Ge$_{2}$Zn$_{3}$O$_{5}$ [Cm] was studied in BEEF-vdW, where its calculated bandgap energy equals 2.1 eV.

Within PET-OMat-S (machine-learned potential), InSc$_{2}$Y$_{3}$N$_{6}$ [P3m1] is found to have a formation energy of -1.5 eV atom⁻¹.

AlZr$_{2}$Mg [P4/mmm] was studied in DFT (LDA) (remark: without LO-TO splitting), where its top zone-centre optical mode equals 321 1/cm.

CuAl2-type Ta2Ni [I4/mcm] (+3% biaxial strain in the (001) plane, other dimensions held) was studied in DFT-r2SCAN, where its avg. NN distance r$_{NN}$ equals 2.598 Å, its minimum distance from Ni to its nearest neighbors equals 2.421 Å and its maximum first-shell bond length around nickel equals 2.686 Å.

ordered Cd$_{0.625}$Hg$_{0.375}$S [P3m1] (-3% (0001) biaxial strain, out-of-plane dimension fixed) was studied in Stillinger-Weber (force field) (remark: without LO-TO splitting), where its top zone-centre optical mode equals 399 1/cm.

ZnAgSrSi$_{2}$ [I$\bar{4}$m2] was studied in OFR2, where its volume equals 19 Å³ per atom.

Within DFT (LDA), LaAl [Pm$\bar{3}$m] is found to have a volume of 26 Å³ per atom.

Within OFR2, ordered Ti$_{2}$In$_{0.5}$Al$_{0.5}$C [P$\bar{6}$m2] (remark: doubtful: it includes the strain energy of another functional's geometry) is found to have a formation energy of -0.8 eV atom⁻¹.

GaScCdSe$_{2}$Te$_{2}$ [C2] was studied in DFT-r2SCAN, where its calculated bandgap energy equals 1.8 eV.

Co$_{3}$Fe$_{2}$Ge [P$\bar{3}$m1] (-2% strain applied along the [0001] axis) was studied in DFT-PBEsol, where its frequency of the lowest Γ-point optical mode (negative values denote imaginary frequencies) equals 157.0 1/cm.

CuInTe$_{2}$ (copper indium ditelluride) [I$\bar{4}$2d] was studied in r2SCAN+rVV10 (remark: doubtful: it includes the strain energy of another functional's geometry), where its formation energy equals -0.3 eV atom⁻¹. Experimentally, it has a formation enthalpy of -107.1 kJ/mol.

Within DFT (LDA), YMn2Si2 [I4/mmm] is found to have a D(E) averaged from about 0.2 eV below to about 0.2 eV above E$_{F}$ of 0.542 states/eV per atom, a degree of spin polarisation around E$_{F}$ of 3.69 % and a largest local magnetic moment (spin contribution) of 1.635 Bohr magnetons. When it is measured, the ordered moment is 2.4 μB (for Mn, 80 K, neutron powder diffraction).